Computed values

AgGaTe2 (No. 122), -2.25% axial strain along [110] at fixed cross-section by evGW@r2SCAN → calculated band-gap energy 1.4 eV [experiment: unstrained AgGaTe2 (I-42d): band gap 1.32 eV]